Simulation summary

[optB88-vdW] tetragonal ordered In₀.₂Sc₀.₈N (I4/m), +1.5% biaxial strain parallel to (001): calculated smallest direct gap = 1.585 eV
[sX-LDA] CN2OSe2 (P212121): calculated smallest direct gap = 1.938 eV
[r2SCAN+rVV10] rhombohedral PbBi₂S₄ (R-3m), under biaxial strain of -3% in the (0001) plane, other dimensions fixed: calculated smallest direct gap = 0.975 eV
[M06-SX] orthorhombic PbNb₂O₆ (Pmma): calculated smallest direct gap = 4.190 eV, median energy of the optical transitions = 7.284 eV
[HSE] monoclinic Cd₃Hg₂ZnTe₆ (Cm): calculated smallest direct gap = 0.983 eV
[HSEsol] trigonal Hf₃Br₂Cl₄ (P3m1): calculated smallest direct gap = 2.093 eV
[HSE] cubic BaZrO₃, -3% biaxial strain parallel to (110): calculated smallest direct gap = 4.773 eV, hole mass (harmonic mean over directions) = 1.210 m_e [experiment: unstrained BaZrO3 (cubic perovskite, Pm-3m): smallest direct gap 4.89 eV (UV-visible transmittance)]
[Hartree-Fock] orthorhombic Cu₄Al₄Se₇S (Imm2): calculated smallest direct gap = 8.820 eV
[HSE] monoclinic TlAsP₂O₆ (P2₁): calculated smallest direct gap = 4.835 eV
[GLLB-SC] tetragonal Zr₃GeO₈ (I-42m), 1.5 GPa: calculated smallest direct gap = 7.310 eV
[WC] monoclinic InGaAl₈As₄P₆ (Pm), -1.5% biaxial strain parallel to (001): calculated smallest direct gap = 1.127 eV
[HSE] tetragonal Nb₂Co₂SiGe (P-4m2), +2.4% [001] uniaxial strain, lateral dimensions fixed: calculated smallest direct gap = 1.896 eV, hole mass (harmonic mean over directions) = 0.584 m_e, energy relative to the unstrained cell = 9.035 meV/atom, uniaxial stress, positive in tension = 8.237 GPa
[r2SCAN-L] LiAg2InCl6 (R3): calculated smallest direct gap = 2.441 eV
[GGA-PBEsol] orthorhombic SnSSe (I2₁2₁2₁): calculated smallest direct gap = 1.352 eV
[r2SCAN0] hexagonal PbS (P6₃mc), -1% biaxial strain parallel to (0001): calculated smallest direct gap = 1.738 eV [experiment: unstrained PbS (rocksalt, Fm-3m): smallest direct gap 0.41 eV (300 K, direct)]
[HSE06@PBE] RbTe (Pbam), +2.4% uniaxial strain along [100], other dimensions held: calculated smallest direct gap = 1.698 eV
[PBE0] NaGaTe2 (P-4m2), -0.5% biaxial strain in the (001) plane: calculated smallest direct gap = 1.879 eV, median energy of the optical transitions = 5.982 eV
[HSE] monoclinic K₄NiPdTe₄ (C2/m): calculated smallest direct gap = 1.938 eV
[PBE0] orthorhombic BaPdS₂ (Cmcm), -2% biaxial strain parallel to (001): calculated smallest direct gap = 2.331 eV
[HSE] tetragonal Ba₂CuInO₃S (P4/nmm), shear strain of +1.5% between the [110] and [001] directions (remark: doubtful: the cells may differ in a second way, such as a distortion that only some of them made, so their differences needn't come from the stated change): calculated smallest direct gap = 1.709 eV
[HSE] monoclinic Sr₅N₂Se₂ (C2/m), -3% biaxial strain parallel to (001): calculated smallest direct gap = 1.744 eV, hole mass (harmonic mean over directions) = 1.798 m_e, energy relative to the unstrained cell = 15.84 meV/atom, mean in-plane stress, positive in tension = -3.209 GPa
[HLE16] Pb3MgS4 (P4/mmm), +2% biaxial strain in the (001) plane: calculated smallest direct gap = 1.511 eV
[HSEsol] monoclinic Sb₂TeSe₂ (C2/m): calculated smallest direct gap = 0.263 eV
[vdW-DF-cx] rhombohedral PbCdSTe (R3m), 0.5 GPa (remark: doubtful: the gap is so narrow that the bands may be crossed or inverted): calculated smallest direct gap = 0.572 eV
[DD-PBE0] FrRb2Ag3Sb2 (R-3m): calculated smallest direct gap = 1.823 eV
[HSE] monoclinic SrCa₂PbTe₄ (P2/m): calculated smallest direct gap = 2.744 eV
[r²SCAN] monoclinic KBrCl₆ (C2/m), shear strain of +4.5% between the [100] and [010] directions: calculated smallest direct gap = 2.310 eV
[HSE] AgZnInTe3 (Cm): calculated smallest direct gap = 0.975 eV
[HISS] orthorhombic NaTaO₃ (Pnma), 3 GPa: calculated smallest direct gap = 4.678 eV [experiment: NaTaO3 (perovskite, Pnma) at ambient pressure: band gap 4.0 eV (approximate)]
[HSE06+D3] triclinic C₆H₁₆B₂Cl₄N₂ (P-1): calculated smallest direct gap = 7.529 eV
[GW (G0W0 from r2SCAN)] Ge3Si3N8 (R3), +1.5% biaxial strain in the (0001) plane, other dimensions held: calculated smallest direct gap = 4.638 eV
[PBEsol+D3(BJ)] defect chalcopyrite HgGa₂S₄ (I-4): calculated smallest direct gap = 1.862 eV [experiment: smallest direct gap 2.85 eV (single crystal, 300 K, approximate, onset of direct transitions, Schottky barrier photosensitivity spectrum)]